Simulation summary

When 2H-tungsten diselenide (P63/mmc) is calculated with GW (G0W0@LDA) (remark: doubtful), the calculated min. direct gap is 1.811 eV. In experiments on WSe2 (P63/mmc), the smallest direct gap is 1.62 eV (spectroscopic ellipsometry).
We ran PBEsol on ScAl2BP4 (P3m1) and found that its calculated min. direct gap is 0.782 eV.
We ran HSE06@PBE on SnZr3SSe7 (P3m1) and found that its calculated min. direct gap is 1.719 eV.
When cubic ruthenium diselenide is calculated with GW (G0W0@PBE) (remark: doubtful: the gap is so narrow that the bands may be crossed or inverted), the calculated min. direct gap is 0.334 eV.